DFT results

At the PBEsol level, LuBaPI2 in P-6m2 (at 6 GPa) shows a calculated electronic band gap of 0.48 eV.
According to PBE0@PBE, SnSi2O6 in C222, #21 (under an applied pressure of 10 GPa) has a calculated minimum direct band gap of 5.658 eV.
According to PBE, Ge2BiSb3Te8 in R3m (+1% biaxial strain in the (0001) plane) has a cell parameter a of 4.375 Å, a cell parameter along the c axis of 79.49 Å, a crystallographic density D_x of 6.580 g/cm3, an average nearest-neighbor distance ⟨d_NN⟩ of 3.035 Å, a minimum first-shell distance around Bi of 3.093 Å and a longest Bi–X distance (X = first-shell neighbor) of 3.363 Å.
At the PBE level, Rh3DyC in Pm-3m, #221 shows a net spin moment of 0.99 μ_B/atom.
At the PBE level, Cr2F5 in C2/c, #15 shows a calculated electronic band gap of 0.24 eV.
According to LDA, Mg2SbS2 in P63/mmc (remark: doubtful) has a near-Fermi-level density of states (DOS, window half-width ≈ 0.2 eV) of 0.835 states/eV per atom.
At the LDA level, Os2B3C in Pmn21 (at 8 GPa) shows a near-Fermi-level density of states (DOS, window half-width ≈ 0.4 eV) of 0.365 states/eV per atom.
At the vdW-DF-cx level, Rb2Au2Hf2PN3 in Fmm2 shows a mean atomic volume of 24.8 Å³/atom.
According to LDA+SOC, 1T-TiSe2 in P-3m1, #164 (-1.2% (0001) biaxial strain) has a near-Fermi-level density of states (DOS, window half-width ≈ 0.2 eV) of 0.338 states/eV per atom and a Fermi velocity averaged over the Fermi surface of 4.401 10⁵ m/s.
At the PBE level, Co4SiGe3 in R3 (+2% biaxial strain in the (0001) plane) shows an out-of-plane strain normal to (0001) of -1.228 %.
At the MACE-MPA-0 (machine-learned potential) level, InLiCs2Cl6 in R-3m, #166 shows a formation enthalpy of -1.78 eV/atom.
At the SevenNet-l3i5 (machine-learned potential) level, InScY2N4 in R3m, #160 (-3.6% (0001) biaxial strain) shows a mean atomic volume of 12.9 Å³/atom.
According to LDA, Mg3Bi in Pm-3m has a bulk modulus B_0 of 48 GPa.
According to PBE, alpha-quartz GeO2 has a mean atomic volume of 14.4 Å³/atom. Measurements on GeO2 (P3121) find a volume of 13.53 Å³/atom (diffraction).
According to GFN1-xTB (tight binding), W3NbS8 in P-6m2, #187 (ε_[0001] = -2%, uniaxial) has a mean atomic volume of 16.6 Å³/atom.
At the rev-vdW-DF2 level, Nb4Se3Te5 in P3m1 shows a formation enthalpy of -0.59 eV/atom.
According to PBE, Al2Ir in P4/mmm, #123 (+2% (001) biaxial strain) has an out-of-plane strain normal to (001) of -0.748 %.
According to PBEsol, GaInScN3 in P3m1, #156 has an effective mass of electrons of 0.37 m_0.
At the r²SCAN level, SnSi7 in P-43m, #215 (ε_[110] = +1%, uniaxial) shows a mean atomic volume of 21.8 Å³/atom.
According to PBE, Ta6C2N in P312, #149 (-1.5% (0001) biaxial strain) has an out-of-plane strain normal to (0001) of 1.215 %.
According to r²SCAN, Ti2LaKO6 in P4/mmm, #123 has a lowest optical phonon frequency at Γ (imaginary shown as negative) of -52.86 1/cm.
According to PBEsol, ZrHf3O8 in P-42m, #111 (-2.4% (001) biaxial strain) has a lowest optical phonon frequency at Γ (imaginary shown as negative) of 90.34 1/cm.
At the WC level, Mg3WO6 in R-3 shows a calculated minimum direct band gap of 3.389 eV.
According to WC, beta-AlCo has a near-Fermi-level density of states (DOS, window half-width ≈ 0.2 eV) of 0.419 states/eV per atom, a Fermi velocity averaged over the Fermi surface of 3.167 10⁵ m/s, a polarization-averaged intraband plasma energy of 3.953 eV and an orientation-averaged ρλ product of 17.38 10⁻¹⁶ Ω m².
At the PBEsol level, Li2CoCl4 in Cmmm (+1.5% uniaxial strain along [010], other dimensions held) (remark: doubtful: the gap is so narrow that the bands may be crossed or inverted) shows a calculated electronic band gap of 0.07 eV.
At the PET-OMAD-S (machine-learned potential) level, TiSi in Cmmm, #65 (remark: without LO-TO splitting) shows an ω_max(Γ) of 369 1/cm.
According to PBE, TiZrSi4 in F222, #22 has a near-Fermi-level density of states (DOS, window half-width ≈ 0.2 eV) of 0.364 states/eV per atom.
According to r²SCAN, AlMgNaSe3 in C2/c, #15 (remark: doubtful) has a directional harmonic mean hole mass ⟨1/m_h*⟩⁻¹ of 0.737 m_0.
At the rev-vdW-DF2 level, GeSSe in C2/m, #12 shows a bulk modulus B_0 of 37 GPa.
According to PBEsol+D3(BJ), Mg2SSe in R-3m, #166 has a directional harmonic mean hole mass ⟨1/m_h*⟩⁻¹ of 0.399 m_0.
According to r²SCAN, Hg3SSeTe in P3m1, #156 (remark: without LO-TO splitting) has an ω_max(Γ) of 238 1/cm.
According to SevenNet-l3i5+D3(BJ) (machine-learned potential), ZrSi4C5 in R3m, #160 has a mean atomic volume of 11.4 Å³/atom.